First-principles data

crystal; space group; case; method; result; lab value
2H-SnS2; P-3m1, trigonal; at 1 GPa; PBE+D3(BJ); "C33 42.96 GPa; C44 15.17 GPa; VRH Poisson's ratio 0.252"; SnS2 (2H (also labelled 1T), trigonal berndtite, P-3m1) at ambient pressure: C33 39 GPa (single crystal, 295 K, rho*v_L^2 from time-domain Brillouin scattering velocity)
Ga4As3Sb; I-42m; -; PBEsol; "C33 100.7 GPa; C44 49.88 GPa; VRH Poisson's ratio 0.245; calculated Vickers hardness (empirical relation) 5.953 GPa; speed of sound (longitudinal, polycrystalline) 4.652 km s⁻¹; vt (polycrystal) 2.703 km s⁻¹"; -
RuIrNiAl3 intermetallic; P4mm, tetragonal; -; PBEsol; "C33 370.6 GPa; C44 126.3 GPa; VRH Poisson's ratio 0.262; speed of sound (longitudinal, polycrystalline) 6.300 km s⁻¹; vt (polycrystal) 3.580 km s⁻¹; Debye temperature ΘD from the average sound velocity 506.7 K"; -
hafnium tungsten aluminum carbide HfWAlC; P-6m2, hexagonal; -; PBEsol; "C33 303.9 GPa; C44 135.6 GPa; VRH Poisson's ratio 0.235; speed of sound (longitudinal, polycrystalline) 5.451 km s⁻¹; vt (polycrystal) 3.208 km s⁻¹; Debye temperature ΘD from the average sound velocity 434.8 K"; -
Ge3C; P-4m2, tetragonal; -; GFN1-xTB (tight binding); "C33 152.2 GPa; C44 50.01 GPa; VRH Poisson's ratio 0.290; calculated Vickers hardness (empirical relation) 7.056 GPa; speed of sound (longitudinal, polycrystalline) 5.499 km s⁻¹; vt (polycrystal) 2.991 km s⁻¹"; -
titanium molybdenum aluminum carbide TiMo3Al2C2; P3m1, trigonal; -; PBEsol; "C33 328.1 GPa; C44 147.0 GPa; VRH Poisson's ratio 0.227; speed of sound (longitudinal, polycrystalline) 7.429 km s⁻¹; vt (polycrystal) 4.415 km s⁻¹; Debye temperature ΘD from the average sound velocity 617.6 K"; -
sodium yttrium sulfide NaYS2; R-3m, rhombohedral; -; PBEsol; "C33 69.13 GPa; C44 26.95 GPa; VRH Poisson's ratio 0.232; speed of sound (longitudinal, polycrystalline) 5.259 km s⁻¹; vt (polycrystal) 3.107 km s⁻¹; Debye temperature ΘD from the average sound velocity 365.4 K"; -
InGa2AlP4; I-42m; -; PBEsol; "C33 123.1 GPa; C44 57.70 GPa; VRH Poisson's ratio 0.264; calculated Vickers hardness (empirical relation) 6.769 GPa; speed of sound (longitudinal, polycrystalline) 5.965 km s⁻¹; vt (polycrystal) 3.378 km s⁻¹"; -
W3Ta; P42/mmc; -; PBEsol; "C33 519.3 GPa; C44 76.42 GPa; VRH Poisson's ratio 0.326; speed of sound (longitudinal, polycrystalline) 4.862 km s⁻¹; vt (polycrystal) 2.468 km s⁻¹; Debye temperature ΘD from the average sound velocity 324.4 K"; -
PtS; P42/mmc; -1.5% uniaxial strain along [001]; PBEsol; "C33 331.4 GPa; C44 23.33 GPa; strain energy Es 2.442 meV per atom; uniaxial normal stress (compression negative) -2.797 GPa; VRH Poisson's ratio 0.402; speed of sound (longitudinal, polycrystalline) 4.367 km s⁻¹"; -
AlBN2; R3m; -; PBEsol; "C33 684.4 GPa; C44 116.2 GPa; VRH Poisson's ratio 0.263; calculated Vickers hardness (empirical relation) 21.77 GPa; speed of sound (longitudinal, polycrystalline) 11.57 km s⁻¹; vt (polycrystal) 6.566 km s⁻¹"; -
ordered CuIn0.5Al0.5O2; R-3m, rhombohedral; -; PBEsol; "C33 451.6 GPa; C44 24.92 GPa; VRH Poisson's ratio 0.355; speed of sound (longitudinal, polycrystalline) 6.073 km s⁻¹; vt (polycrystal) 2.875 km s⁻¹; Debye temperature ΘD from the average sound velocity 423.5 K"; -
cristobalite-type BPO4; -; -; r²SCAN+rVV10; "C33 182.5 GPa; C44 73.60 GPa; VRH Poisson's ratio 0.126; speed of sound (longitudinal, polycrystalline) 7.383 km s⁻¹; vt (polycrystal) 4.829 km s⁻¹; Debye temperature ΘD from the average sound velocity 724.2 K"; -
Nb2WCN2; P3m1, trigonal; -; PBEsol; "C33 822.7 GPa; C44 247.2 GPa; orientationally averaged unscreened plasma frequency 1.986 eV; ab-plane unscreened plasma frequency 2.276 eV; ħω_p,c 1.214 eV; directionally averaged resistivity–mean free path product 38.21 10⁻¹⁶ Ω m²"; -
AlB2-type TaB2; -; -; PBEsol; "C33 482.3 GPa; C44 227.7 GPa; VRH Poisson's ratio 0.227; speed of sound (longitudinal, polycrystalline) 6.973 km s⁻¹; vt (polycrystal) 4.143 km s⁻¹; Debye temperature ΘD from the average sound velocity 656.0 K"; Debye temperature 452 K (calorimetric, low temperature, acoustic modes only convention, low-temperature heat capacity)
tetragonal CrB; I41/amd; -; PBEsol; "C33 671.0 GPa; C44 242.4 GPa; VRH Poisson's ratio 0.198; speed of sound (longitudinal, polycrystalline) 10.05 km s⁻¹; vt (polycrystal) 6.170 km s⁻¹; Debye temperature ΘD from the average sound velocity 1008 K"; -
wurtzite ZnS; P63mc, hexagonal; +1.5% biaxial strain in the (0001) plane; PBEsol; "C33 140.5 GPa; C44 28.90 GPa; strain energy Es 3.307 meV per atom; mean biaxial stress (tension positive) 2.279 GPa; VRH Poisson's ratio 0.299; speed of sound (longitudinal, polycrystalline) 5.331 km s⁻¹"; "unstrained ZnS (P63mc): C33 140 GPa (single crystal, ultrasonic), C44 28.6 GPa, Poisson's ratio 0.31 (single crystal); unstrained ZnS (β, F-43m): longitudinal speed of sound 5.51 km/s"
ordered Hf0.25Ti0.75C; P4/mmm, tetragonal; -; PBEsol; "C33 553.5 GPa; C44 170.3 GPa; VRH Poisson's ratio 0.207; speed of sound (longitudinal, polycrystalline) 8.338 km s⁻¹; vt (polycrystal) 5.066 km s⁻¹; Debye temperature ΘD from the average sound velocity 760.0 K"; -
Nb2TaRu3 intermetallic; P4/mmm, tetragonal; -; r2SCAN; "C33 322.2 GPa; C44 52.09 GPa; orientationally averaged unscreened plasma frequency 5.344 eV; ab-plane unscreened plasma frequency 5.549 eV; ħω_p,c 4.909 eV; directionally averaged resistivity–mean free path product 7.871 10⁻¹⁶ Ω m²"; -
Ti2VC2N; I4mm, tetragonal; -; r2SCAN; "C33 549.5 GPa; C44 201.8 GPa; orientationally averaged unscreened plasma frequency 5.048 eV; ab-plane unscreened plasma frequency 5.526 eV; ħω_p,c 3.922 eV; directionally averaged resistivity–mean free path product 9.482 10⁻¹⁶ Ω m²"; -
RbO3I; R3m, rhombohedral; -; PBEsol; "C33 41.91 GPa; C44 18.51 GPa; VRH Poisson's ratio 0.229; speed of sound (longitudinal, polycrystalline) 3.275 km s⁻¹; vt (polycrystal) 1.941 km s⁻¹; Debye temperature ΘD from the average sound velocity 244.9 K"; -
vanadium tungsten silicide VWSi4; P4/mmm, tetragonal; -; r2SCAN; "C33 514.0 GPa; C44 226.1 GPa; orientationally averaged unscreened plasma frequency 3.626 eV; ab-plane unscreened plasma frequency 4.011 eV; ħω_p,c 2.695 eV; directionally averaged resistivity–mean free path product 19.17 10⁻¹⁶ Ω m²"; -
AlBP2; P-4m2; -; PBEsol; "C33 237.7 GPa; C44 88.28 GPa; VRH Poisson's ratio 0.234; calculated Vickers hardness (empirical relation) 11.31 GPa; speed of sound (longitudinal, polycrystalline) 9.032 km s⁻¹; vt (polycrystal) 5.325 km s⁻¹"; -
GaAl2PN2; P3m1, trigonal; -; PBEsol; "C33 301.9 GPa; C44 50.88 GPa; VRH Poisson's ratio 0.306; calculated Vickers hardness (empirical relation) 8.715 GPa; speed of sound (longitudinal, polycrystalline) 7.457 km s⁻¹; vt (polycrystal) 3.942 km s⁻¹"; -